Calculated properties

LaOI (space group P4/nmm); r2SCAN+D4; calculated energy gap 3.78 eV; vs experiment: optical gap = 4.82 eV (powder, diffuse reflectance edge)